First-principles data

In experiments on Fe3Se4 (C2/m), the saturation moment per atom is 0.1671 μB (powder, experimental value quoted from Tewari 2020). At the DFT-LDA level, cubic Fe₃Se₄ (Fd-3m) (remark: not the ground state) shows a net magnetization of 0.1 Bohr magnetons per atom.
At the r2SCAN meta-GGA level, SrMg2Pd (R3m) shows a mass per unit volume of 3.717 g/cm3, an avg. NN distance rNN of 2.864 Å, a lattice constant a of 4.693 Å, a c lattice constant of 17.05 Å and a mean distance between the palladium site and the 7 closest atoms of 2.837 Å.
According to SCAN+rVV10, Al6PAs2Sb3 (P3m1) has a volume per atom of 25 Å³ per atom.
At the HSEsol level, rhombohedral ordered Ge₀.₇Si₀.₃ (R3m) shows a volume per atom of 22 Å³ per atom.
At the DFT-LDA level, monoclinic CuNiO₂ (C2/m) (ε_biax = -0.5% in the (001) plane) shows a near-Fermi-level density of states (DOS, window half-width ≈ 0.2 eV) of 0.366 states/eV per atom, an average Fermi velocity of 2.354 10⁵ m/s, a spin polarisation in the vicinity of the Fermi level of 51.57 % and a largest on-site spin moment of 0.997 Bohr magnetons.
According to DFT-LDA, tetragonal HfTa₂WO₁₀ (P4mm) (remark: doubtful) has a hole effective mass mh* harmonically averaged over directions of 0.603 m_e.
At the GFN1-xTB (tight binding) level, wurtzite BP (P63mc) (-1% biaxial strain in the (0001) plane) shows an E_strained − E_unstrained of 3.283 meV per atom and an average in-plane stress (tensile positive) of -4.478 GPa.
At the r2SCAN meta-GGA level, Hg2Zn3S5 (R3m) (remark: without LO-TO splitting) shows a highest phonon wavenumber at q = 0 (without LO–TO splitting) of 337 1/cm.
According to DFT (PBEsol), Cu3Au-type Pt₃In (remark: without LO-TO splitting) has a highest phonon wavenumber at q = 0 (without LO–TO splitting) of 187 1/cm.
At the HSE06 hybrid DFT level, orthorhombic Cu₂CdSiS₂Se₂ (Fmm2) (at a pressure of 0.5 GPa) shows a calculated bandgap energy of 1.9 eV.
At the r2SCAN meta-GGA level, trigonal In₂Al₄P₅As (P3m1) (remark: without LO-TO splitting) shows a highest phonon wavenumber at q = 0 (without LO–TO splitting) of 470 1/cm.
At the DFT-LDA level, cubic TiNbCr₄ (F-43m) shows a volume per atom of 13 Å³ per atom.
According to MACE-MPA-0+D3(BJ) (machine-learned potential), SnWMoS6 (Cm) (+1% uniaxial strain along [010]) has an E_strained − E_unstrained of 1.097 meV per atom and a uniaxial stress (tension positive) of 1.797 GPa.
According to DFT (PBEsol), hexagonal V₄C₂PS (P-6m2) has an elastic modulus C33 of 372.2 GPa, an elastic modulus C44 of 185.9 GPa, a Poisson's ratio (Voigt–Reuss–Hill average) of 0.245, a polycrystalline P-wave velocity of 8.711 km/s, a shear sound speed (polycrystalline) of 5.061 km/s and a Debye temperature from elastic wave velocities of 755.6 K.
At the DFT (PBEsol) level, hexagonal ScPdGa (P-6m2) shows a mass per unit volume of 7.245 g/cm3, an avg. NN distance rNN of 2.657 Å, a lattice constant a of 4.348 Å, a c lattice constant of 3.094 Å and a mean distance between the scandium site and the 14 closest atoms of 2.970 Å.
According to DFT (PBEsol), tetragonal CaAu₂GaGe (I4mm) (fixed CaRh₂GaGe cell) has a calculated bandgap energy of 0.0 eV.